DFT results

Crystal, Symmetry, Case, Theory, Remark, Result, lab value
Bi2GeO5, Cmc21, -1.5% biaxial strain in the (001) plane, PBEsol, -, "energy relative to the unstrained cell 4.142 meV/atom; mean in-plane stress, positive in tension -2.936 GPa", -
InGaP2, P3m1, -, PBEsol, without LO-TO splitting, highest zone-center phonon 352 cm-1, "InGaP2 (alloy, F-43m): highest zone-centre phonon = 372 cm⁻¹ (infrared transmission)"
TaIr2Co, Ama2, -, HSEsol+SOC, -, volume 13.5 Å³/atom, -
CeIr3, R-3m, -0.8% uniaxial strain along [11-20], BEEF-vdW, -, "density of states within about 0.4 eV of the Fermi level 1.896 states/eV per atom; energy relative to the unstrained cell 0.723 meV/atom; uniaxial stress, positive in tension -1.480 GPa", -
BaCdZn2, R3m, -, HSE06, -, volume 28.0 Å³/atom, -
MgZn5SeTe5, P3m1, -, r2SCAN+D3(BJ), -, computed band gap 1.87 eV, -
Li3BiO4, I4/mmm, -, PBEsol, -, density 6.129 g/cm³; mean distance to the nearest neighbour 2.088 Å; lattice constant a 4.328 Å; lattice constant c 8.498 Å; mean distance from the Bi site to its 6 nearest neighbours 2.114 Å, -
La5Ag4Cd, P4/mmm, -, OFR2, -, density of states within about 0.2 eV of the Fermi level 1.020 states/eV per atom, -
Na3CaYS4, P-43m, -, PET-OMat-S (machine-learned potential), -, shear modulus (Hill average) 14.21 GPa; Young's modulus (Hill average) 37.93 GPa; elastic constant C11 56.75 GPa; elastic constant C12 29.04 GPa; elastic constant C44 14.44 GPa; Poisson's ratio (Hill average) 0.335, -
AuBi3O6, P2/m, -, r²SCAN, -, bulk modulus 90 GPa, -
SrAgTeBr, P4/nmm, on the lattice of SrAgTeCl, HSE06, -, mean distance to the nearest neighbour 2.974 Å; mean distance from the Br site to its 8 nearest neighbours 3.168 Å, -
ZrNbSi2Bi2, P4mm, -1.2% uniaxial strain along [001], SCAN, doubtful, density of states within about 0.2 eV of the Fermi level 0.315 states/eV per atom, -
Pr2Cr12P7, Pm, -, PBE, -, volume 13.9 Å³/atom, -
FeGa2, P4/mmm, -, PBEsol, not the ground state; doubtful, formation energy -0.23 eV/atom, -
MnB2 (manganese diboride), P6/mmm, -, r²SCAN, -, density of states within about 0.4 eV of the Fermi level 0.108 states/eV per atom; largest spin moment on one atom 2.985 μB, "ordered moment = 2.6 μB (powder, for Mn, neutron diffraction)"
AgCuMgSiSe4, I-4, -, optPBE-vdW, -, volume 24.5 Å³/atom, -